We ran PBE on tetragonal CdHg4S5 (space group I-4m2, no. 119) and found that its V/N is 26.8 Å3/atom. When wurtzite AlAs is calculated with PBE (remark: without LO-TO splitting), the maximum zone-center phonon frequency (no LO-TO splitting) is 349 cm-1. In experiments on AlAs (zinc blende, F-43m), the highest zone-centre phonon is 363 cm⁻¹ (Raman). When tetragonal Al2Co2CuNi (space group P-4m2, no. 115) is calculated with SevenNet-0 (machine-learned potential), the V/N is 14.3 Å3/atom. We ran PBEsol0 on monoclinic Ga4N6ScY (space group Cm, no. 8) and found that its computed electronic band gap is 4.54 eV. We ran PBE on trigonal NiO3Zn2 (space group P-3m1, no. 164) and found that its V/N is 9.9 Å3/atom. When alpha-Co (space group P63/mmc, no. 194) (-2% biaxial strain parallel to (0001)) is calculated with PBE, the mean density of states in a window of roughly ±0.2 eV centred on EF is 0.857 states/eV per atom, the near-EF spin polarization is -62.80 % and the max. atomic spin moment ms is 1.621 μ_B. In experiments on unstrained Co (P63/mmc), the ordered moment is 1.71 μB (powder, for Co). When tetragonal LaNaO12Sr2Ti4 (space group P-42m, no. 111) (+1.6% biaxial strain parallel to (001)) is calculated with revPBE+U, the computed electronic band gap is 2.24 eV. When Sc2Y2AlN5 (space group R3m) (+2.25% biaxial strain in the (0001) plane) is calculated with PBEsol, the V/N is 12.2 Å3/atom.